Calculated properties

Bi2O2Se in #139 by PBEsol → cell length a 3.874 angstrom, c 12.15 angstrom, ρ 9.633 g/cm3, ⟨d_NN⟩ 2.504 angstrom, minimum distance from O to its nearest neighbors 2.315 angstrom, first-shell O bond distance (max.) 2.315 angstrom; vs experiment: a = 3.891, c = 12.213 Å (diffraction)
Sc2LuN in #166 by PBEsol → θ_D from elastic constants 306.0 K
NiK4Sb2S8 in #2 by HISS+SOC → average volume per atom 29.2 Å^3/atom
IrCoCuAl3 in P4mm by r2SCAN → magnetic moment per atom 0.08 μ_B/atom
SrBaPF in #129 by r2SCAN+D4 → average volume per atom 27.6 Å^3/atom
Al2TiSr3O9 in #164 by MACE-MPA-0 (machine-learned potential) → bulk modulus K 157 GPa
alpha-GeTe in R3m, -0.5% biaxial strain in the (0001) plane by PBEsol (remark: without LO-TO splitting) → highest-frequency Γ mode without LO–TO splitting 123 cm^-1; vs experiment: unstrained GeTe (rhombohedral ferroelectric, R3m): highest zone-centre phonon = 127 cm⁻¹ (Raman scattering)
MgCd4S2Se3 in Imm2 by PET-OMat-S (machine-learned potential) → average volume per atom 27.7 Å^3/atom